First-principles data

CdHgSeTe in Pmm2, -2% (001) biaxial strain / PBE / energy relative to the unstrained cell 3.446 meV/atom / mean in-plane stress, positive in tension -0.811 GPa
cubic AlF3 / PBE / bulk modulus 122 GPa; vs measured: AlF3 (R-3c): bulk modulus 53.06 GPa (powder, 295 K, diamond-anvil X-ray diffraction)
Ni2CuSn in Ama2, +2.4% equibiaxial strain in (001), other strain components zero / PBE / density of states within about 0.2 eV of the Fermi level 0.629 states/eV per atom
TaVSe2S2, sheet, lattice fixed to that of TaSnSe2S2 / PBEsol / net moment 0.3 μB/atom
TiRhAl2 in R-3m / SCAN (remark: doubtful: it includes the strain energy of another functional's geometry) / energy of formation -0.5 eV/atom
PtCu4 in R-3m / r2SCAN / density 11.91 g/cm³ / mean distance to the nearest neighbour 2.532 Å / lattice constant a 2.638 Å / lattice constant c 31.18 Å / mean distance from the Pt site to its 12 nearest neighbours 2.659 Å
ordered In0.75Al0.25N in Pmm2 / PBEsol / transverse speed of sound in a polycrystal 3.201 km/s / elastic Debye temperature 441.5 K
Cr2PtBC in Cmcm / PBE / volume 10 Å³/atom
TiSi in Cmmm / r2SCAN / density of states within about 0.2 eV of the Fermi level 0.497 states/eV per atom
Ti4S4Se3Te in P3m1 / PBE+D3(BJ) (remark: doubtful) / density of states within about 0.4 eV of the Fermi level 0.522 states/eV per atom
TiNbO4 in I41md / PET-OMat-S (machine-learned potential) / volume 12 Å³/atom
BiOBr, sheet / r2SCAN / electron affinity 4.6 eV